Q: What does rSCAN give for InPd3Mg4 (No. 123) (under uniaxial strain of +1.2% in the [001] direction)?
A: The calculated band gap is 0.00 eV.

Q: What does optB88-vdW give for Sn2SiGe2 (No. 160)?
A: The density of states within about 0.2 eV of the Fermi level is 0.084 states/eV per atom.

Task: estimate the mBEEF result for baddeleyite titanium(IV) oxide (under uniaxial strain of +1% in the [010] direction).
Answer: hole mass (harmonic mean over directions) 1.065 m_e
In the lab, unstrained TiO2 (anatase, I41/amd) shows a hole mass of 0.8 m_e (298 K).

Task: estimate the vdW-DF result for FeSi-type chromium monosilicide ((110) plane strained biaxially by +3%) (remark: doubtful: the average over energy may be far from the value at the Fermi level itself, and can even change the other way).
Answer: density of states within about 0.2 eV of the Fermi level 1.121 states/eV per atom

Task: estimate the BLYP result for GaZr2Se4 (No. 10).
Answer: density of states within about 0.2 eV of the Fermi level 0.397 states/eV per atom

Task: estimate the LDA result for TaHfGe (No. 129) (remark: doubtful: it includes the strain energy of another functional's geometry).
Answer: formation energy -0.61 eV per atom

Q: What does PBEsol give for Sn5S2Se2Te (No. 160) (under 0.5 GPa pressure)?
A: The volume is 25.9 Å³ per atom.

Task: estimate the PBEsol result for FeNa2H4 (No. 69) (spiral order, spins rotating in 120° steps).
Answer: lattice constant a 4.765 Å, lattice constant b 4.765 Å, lattice constant c 11.27 Å, density 2.747 g/cm³ and mean distance to the nearest neighbour 1.848 Å

Task: estimate the MACE-MPA-0 (machine-learned potential) result for Hg3Cd5Se6Te2 (No. 160) ([1-100] axis strained by +1.5%, remaining dimensions unchanged).
Answer: energy relative to the unstrained cell 1.366 meV/atom and uniaxial stress, positive in tension 0.899 GPa

Q: What does r2SCAN give for Si3GeC6 (No. 8) (under uniaxial strain of +2.4% in the [100] direction)?
A: The onset of strong absorption (10 per μm) is 3.791 eV, the reflectance at 589 nm is 23.73 %, the refractive index at 589 nm is 2.900, the extinction coefficient at 589 nm is 0.023, the refractive index at 193 nm is 3.720 and the extinction coefficient at 193 nm is 1.718.

Q: What does LDA give for BaSrPb2Se4 (P2/m)?
A: The mean electron effective mass is 0.20 electron masses.

Q: What does HSE06 give for Nb2WHfO8 (Cmmm) (on the lattice of Nb2WTiO8) (remark: doubtful)?
A: The calculated band gap is 0.35 eV.

Q: What does SCAN+rVV10 give for β-diarsenic tritelluride (No. 166) (under uniaxial strain of +2.4% in the [0001] direction)?
A: The volume is 28.1 Å³ per atom.
Experimentally, unstrained As2Te3 (C2/m) has a volume of 28.45 Å³/atom (diffraction).

Q: What does BEEF-vdW give for Co7Ag (Fm-3m) (on the lattice of Rh7Ag)?
A: The density of states within about 0.2 eV of the Fermi level is 1.628 states/eV per atom, the spin polarisation near the Fermi level is -78.16 % and the largest spin moment on one atom is 1.877 μB.

Q: What does TM give for BiIn4 (No. 164) (remark: doubtful)?
A: The density of states within about 0.2 eV of the Fermi level is 0.441 states/eV per atom.

Q: What does LDA give for AlIrY (No. 189) (in the unit cell of UIrAl)?
A: The density of states within about 0.2 eV of the Fermi level is 0.744 states/eV per atom.

Q: What does mBEEF give for wurtzite-stannite Cu2MgSiS4?
A: The calculated band gap is 2.43 eV.
In the lab, Cu2MgSiS4 (Pmn21) shows a band gap of 3.2 eV (orthorhombic).

Task: estimate the HSE06 result for Zr6CN4O (No. 5).
Answer: volume 12.1 Å³ per atom

Q: What does r2SCAN give for Mg2ScMoO6 (C2/m)?
A: The volume is 11.0 Å³ per atom.

Q: What does rSCAN give for sodium aluminum double tungstate (NaAlW2O8) (No. 164) (remark: doubtful: it includes the strain energy of another functional's geometry)?
A: The formation energy is -2.53 eV per atom.

Task: estimate the GW (G₀W₀@PBE) result for TiSSe (I212121).
Answer: calculated band gap 2.20 eV

Q: What does PBEsol give for Rb2MnH4 (I4/mmm) (remark: not the ground state)?
A: The net magnetic moment is 0.61 μB per atom.

Q: What does r2SCAN give for magnesium orthostannate (Mg2SnO4) (No. 122)?
A: The calculated smallest direct gap is 2.751 eV.

Task: estimate the LDA result for NaIn3As2Se2 (P-4m2).
Answer: calculated smallest direct gap 0.239 eV